Computed values

We ran EAM (force field) on B2 nickel monoaluminide (space group Pm3̄m) (-2.4% uniaxial strain along [001]) and found that its E_strain is 1.793 meV atom⁻¹ and its axial stress under uniaxial loading (tensile positive) is -2.337 GPa.
We ran DFT-PBEsol on Cd₄TiCaSb₄ (space group P2/m) and found that its formation enthalpy is -0.18 eV atom⁻¹.
We ran PBE+D3(BJ) on MoSeTe (space group P6̄m2) and found that its calculated lowest direct bandgap is 0.680 eV.
When In6AlP5As2 (space group R3m) is calculated with DFT-PBEsol, the formation enthalpy is -0.23 eV atom⁻¹.
When AgCuNiBi (space group F-43m) is calculated with DFT (r2SCAN), the volume per atom is 16.8 Å3/atom.
We ran PW91 on FeLaSi (space group I4₁md) (remark: doubtful: it includes the strain energy of another functional's geometry) and found that its formation enthalpy is -0.38 eV atom⁻¹.
When Co2Pd3Si10 (space group I4/mmm) is calculated with DFT-PBEsol, the formation enthalpy is -0.41 eV atom⁻¹.
We ran DFT (r2SCAN) on W₂MnAgO₈ (space group C2/c) and found that its maximum local spin moment is 3.800 μ_B.
We ran DFT-PBE on B2AsSb (space group P3m1) (-2.4% biaxial strain in the (0001) plane) and found that its volume per atom is 15.4 Å3/atom.
We ran DFT-PBE on Sc₂YN₃ (space group I4/mmm) and found that its shear modulus (VRH average) is 136.0 GPa, its Hill-averaged Young's modulus is 324.9 GPa, its elastic constant C11 is 361.5 GPa, its elastic constant C12 is 76.25 GPa, its elastic constant C13 is 92.24 GPa and its elastic constant C33 is 351.5 GPa.
We ran DFT-PBE on NbTaLi₂O₆ (space group R3̄) (+0.75% uniaxial strain along [0001]) and found that its electron effective mass m* is 0.62 m_0.
When SnSi5C3Ge3 (space group P3m1) is calculated with DFT-PBE, the density of states within about 0.4 eV of the Fermi energy is 0.118 states/eV per atom.
When Pb₂CGe (space group R3m) is calculated with DFT-PBE, the formation enthalpy is 0.99 eV atom⁻¹.
Experimentally, Mg2Sn (Fm-3m) has a Debye temperature of 240 K. When cubic magnesium stannide is calculated with DFT (r2SCAN), the longitudinal sound velocity vl (polycrystalline) is 5.107 km s⁻¹, the polycrystalline shear wave velocity is 3.138 km s⁻¹ and the θD from the mean sound velocity is 348.8 K.
We ran DFT (r2SCAN) on AgRbO (space group I4/mmm) (on the lattice of CsAgO) and found that its mean nearest-neighbour distance is 2.342 Å and its avg. NN distance at the Rb site (4 neighbors) is 3.007 Å.
We ran PET-MAD-S 1.6 (machine-learned potential) on Ti₃Zr₃Hf₂Si₈ (space group Pmm2) and found that its volume per atom is 16.9 Å3/atom.
Experiment gives GaP (F-43m) an electron mass of 0.25 m_e (n-type, cyclotron mass, B along [100], pulsed-field cyclotron resonance). We ran DFT-PBE on gallium(III) phosphide (GaP) and found that its electron effective mass m* is 0.30 m_0.
We ran vdW-DF-cx on GeSb₂Se₂Te₂ (space group R3̄m) (remark: doubtful: it includes the strain energy of another functional's geometry) and found that its formation enthalpy is -0.04 eV atom⁻¹.
We ran DFT-PBE on InAlB₂Sb₄ (space group P4̄m2) (+1% biaxial strain in the (110) plane) and found that its volume per atom is 25.5 Å3/atom.
Measurements on unstrained TaO2F (Pm-3m) find an optical gap of 4.1 eV (powder, diffuse reflectance). When tantalum dioxyfluoride (TaO₂F) (space group P4/mmm) (+1.5% uniaxial strain along [110], other dimensions held) is calculated with HSE06@PBE, the calculated lowest direct bandgap is 4.258 eV.
Experimentally, Pt2Si (I4/mmm) has a volume of 15.49 Å³/atom (diffraction). We ran DFT-PBE on diplatinum silicide (Pt₂Si) (space group P6₃/mmc) and found that its volume per atom is 15.2 Å3/atom.
When NiCoO₂ (space group R3̄m) is calculated with SevenNet-l3i5 (machine-learned potential) (remark: doubtful: it relaxed to a cell whose proportions differ from the given one's by over 8%), the volume per atom is 9.8 Å3/atom.
Experimentally, unstrained MoTe2 (P63/mmc) has a volume of 24.96 Å³/atom (diffraction). When 2H-molybdenum ditelluride (space group P6₃/mmc) (-1% biaxial strain in the (0001) plane) is calculated with DFT (LDA), the volume per atom is 24.4 Å3/atom.
When Cu₃Pt (space group Pm3̄m) is calculated with PET-OMAD-S (machine-learned potential), the longitudinal sound velocity vl (polycrystalline) is 4.509 km s⁻¹, the polycrystalline shear wave velocity is 2.144 km s⁻¹ and the θD from the mean sound velocity is 310.9 K.
When Ta2Nb2AsP3 (space group Pmm2) (+2.4% uniaxial strain along [100], other dimensions held) is calculated with DFT-PBEsol (remark: doubtful: the k-mesh, or the interpolation on it, may be too coarse), the density of states within about 0.2 eV of the Fermi energy is 0.122 states/eV per atom.
We ran PBE+D3(BJ) on GaIn₃Se₃S (space group P3m1) (-0.5% biaxial strain in the (0001) plane) and found that its electron effective mass m* is 0.09 m_0.
We ran PBE+U on ReNi₅O₈ (space group Cm) and found that its volume per atom is 11.1 Å3/atom.
We ran PET-MAD-S 1.6 (machine-learned potential) on ordered Ga₀.₆₂₅Al₀.₃₇₅N (space group Cm) (Cm order with 50% unlike pairs) and found that its formation enthalpy is -1.04 eV atom⁻¹.
We ran DFT (r2SCAN) on BaSnO2 (space group P4mm) and found that its bulk modulus B0 is 49 GPa.
When Zr2CrB2 (space group P4/mbm) (no spin) is calculated with SCAN (remark: doubtful: it includes the strain energy of another functional's geometry), the ΔE vs. ferromagnetic start is 272.1 meV per Cr atom.
When CoAgO4 (space group Amm2) is calculated with TPSS, the calculated Eg is 0.00 eV.
We ran rev-vdW-DF2 on Ge₃S₂Se₄ (space group P3̄m1) and found that its formation enthalpy is -0.18 eV atom⁻¹.